r2SCAN+D3(BJ) predicts that a neutral As vacancy defect in ZnYAsO (R-3m) (32 atoms per supercell) (remark: doubtful: the moment doesn't fit the electron count, so bands are partly filled on this k-mesh) has a net spin moment of the cell of 0.556 μB and a largest spin moment on one atom of 0.051 μB.
r2SCAN+rVV10 gives cubic perovskite FeSrO3 a density of states within about 0.4 eV of the Fermi level of 0.163 states/eV per atom, a spin polarisation near the Fermi level of 11.41 % and a largest spin moment on one atom of 3.294 μB. Experiment gives it an ordered moment of 2.96 μB (for Fe, at 2 K, by neutron diffraction, on a single crystal).
WC predicts that the (100) surface of TiRhCu2 (I4/mmm) (3.6 Å film) has a work function of 4.05 eV.
DFT-PBEsol predicts that ZnAuZr2 (Fmmm) has a density of states within about 0.4 eV of the Fermi level of 0.910 states/eV per atom.
MACE-MPA-0 (machine-learned potential) predicts that Ga3PdLa3Ge2 (P-62m) has a formation energy of -0.78 eV per atom.
DFT-PBEsol predicts that Fe3V2Si (P63/mmc) has a lowest optical phonon at the zone centre (negative if imaginary) of 103.5 cm⁻¹.
DFT-r2SCAN predicts that P on the N site in Zr2Hf3C4N (R-3m) (substitution level 1/4) has a lattice constant a of 3.314 Å, a lattice constant c of 40.55 Å, a mean distance from the doped site to its 6 nearest neighbours of 2.480 Å and a change in volume per atom of 2.488 %.
SG4 gives Se substituting for Te in Zr6CuTe2 (P31m) (1 in 12) (remark: doubtful: it includes the strain energy of another functional's geometry) a substitution energy of -0.45 eV.
TM predicts that IrW3Ta4 (Pmmm) (remark: doubtful: it includes the strain energy of another functional's geometry) has a formation energy of -0.23 eV per atom.
DFT-r2SCAN gives neutral antisite Cu on the S sublattice (3-fold site) in GaCuZrS3 (Cmcm) (vs. pure elements, 36 atoms/cell) a formation energy of 3.51 eV.
vdW-DF predicts that antifluorite Mg2Ge has a longitudinal speed of sound in a polycrystal of 6.162 km/s, a transverse speed of sound in a polycrystal of 3.889 km/s and an elastic Debye temperature of 449.0 K. In the lab, Mg2Ge (Fm-3m) shows a Debye temperature of 492 K (from elastic constants measured by sound velocities at 80-300 K).
WC predicts that a (001) film of Rh3Ti2 (ca. 8 Å thick) has a calculated band gap of 0.00 eV.
DFT (LDA) gives TiPbO3 (C2/m) (remark: doubtful: it includes the strain energy of another functional's geometry) a formation energy of -2.52 eV per atom. When TiPbO3 (distorted CaTiO3 type, P4mm) is measured, the formation enthalpy is -286.5 kcal/mol (298 K).
DFT-PBEsol gives Sc2GeTe (R3m) a lowest optical phonon at the zone centre (negative if imaginary) of 115.5 cm⁻¹.
DFT-HSE06 gives Ga on the Zn site (next to 6 Cu and 8 Zn) in Zn3Cu4 (I4/mmm) (substitution level 1/15) (remark: doubtful: it includes the strain energy of another functional's geometry) a substitution energy of 0.00 eV.
HISS gives BiZrHf (I4mm) a density of states within about 0.2 eV of the Fermi level of 0.699 states/eV per atom and a mean Fermi velocity of 3.052 10⁵ m/s.
DFT-HSE06 predicts that RuNiSrGe2 (F222) has a volume of 18.4 Å³ per atom.
MVS predicts that V2CaO6 (C2/m) has a calculated widest gap near the Fermi level of 3.272 eV and a calculated gap between filled and empty levels of 3.272 eV.
DFT-HSE06 gives a neutral Ag vacancy (12-fold site) in MgAg5Zn (P4/mmm) (28-atom cell) a density of states within about 0.4 eV of the Fermi level of 0.281 states/eV per atom.
HSE12s gives the (010) surface of Sr2AgAl (P21/m) (9.3 Å film) a calculated band gap of 0.00 eV.
DFT-PBEsol predicts that Ga on the B site in zincblende BAs (substitution level 1/16) (remark: doubtful) has a substitution energy of 0.77 eV.
r2SCAN+SOC gives BaCu2Al (P63/mmc) a volume of 22.9 Å³ per atom.
DFT-HSE06 predicts that Al2SnO4 (Ama2) has a lattice constant a of 8.332 Å, a lattice constant b of 9.422 Å and a lattice constant c of 5.047 Å.
optB88-vdW gives the W4TaTi3 (100) surface (Cmm2) (6.3 Å thick film) a density of states within about 0.2 eV of the Fermi level of 1.405 states/eV per atom.